Calculated properties

Sb$_{2}$Se$_{2}$Te [R$\bar{3}$m, #166]
functional: LDA
remark: doubtful: the gap is so narrow that the bands may be crossed or inverted
computed band gap E$_{g}$: 0.11 eV

ordered Hf$_{0.75}$Zr$_{0.25}$Se$_{2}$ [C2/m, #12], (100) biaxial strain, ε = +2%
functional: r2SCAN+D3(BJ)
hole eff. mass (directional harmonic avg.): 0.562 mₑ
E$_{strain}$: 8.622 meV per atom
average in-plane stress (σ$_{xx}$ + σ$_{yy}$)/2 (tensile > 0): 2.715 GPa

Mn$_{3}$Ba$_{2}$As$_{2}$O$_{2}$ [I$\bar{4}$m2, #119], -3% [110] uniaxial strain, lateral dimensions fixed
functional: HSE06
computed band gap E$_{g}$: 0.00 eV

beta-trisilicon tetranitride [P6$_{3}$/m, #176], P63/m starting geometry
functional: HSE06@PBE
computed band gap E$_{g}$: 5.75 eV
experiment: Si3N4 (amorphous): band gap 5.0 eV (approximate value)

WNbSSe$_{3}$ [P3m1, #156], (0001) biaxial strain, ε = -1%
functional: r2SCAN+D3(BJ)
D(E) averaged from about 0.2 eV below to about 0.2 eV above E$_{F}$: 0.463 states/eV per atom
E$_{strain}$: 3.266 meV per atom
average in-plane stress (σ$_{xx}$ + σ$_{yy}$)/2 (tensile > 0): -2.384 GPa

Au$_{2}$PdPt [P2/m, #10]
functional: PBEsol
lattice parameter a: 4.875 Å
length of lattice vector b: 2.817 Å
cell parameter along the c axis: 13.80 Å
density: 18.28 g/cm3
average nearest-neighbor distance: 2.811 Å
β (conventional cell): 90.05 degrees

Ni$_{3}$Co$_{4}$Mn [P$\bar{4}$m2, #115], +2% [001] uniaxial strain, lateral dimensions fixed
functional: PBEsol
D(E) averaged from about 0.2 eV below to about 0.2 eV above E$_{F}$: 1.111 states/eV per atom
spin polarisation of the electronic states near the Fermi level: -52.67 %
maximum local spin moment: 2.993 Bohr magnetons

cubic zirconium(III) nitride, +1% [110] uniaxial strain
functional: PBEsol
cell volume per atom: 11.8 A^3/atom
experiment: unstrained ZrN (Fm-3m): volume 11.99 Å³/atom (diffraction)